Computed values

Y3BiO7 in Pnma
functional: DFT (r2SCAN)
cell volume per atom: 13.8 Å³ per atom

KDP in Fdd2, no. 43
functional: DFT (r2SCAN)
cell volume per atom: 12.1 Å³ per atom
experimental value: volume = 11.85 Å³/atom (diffraction)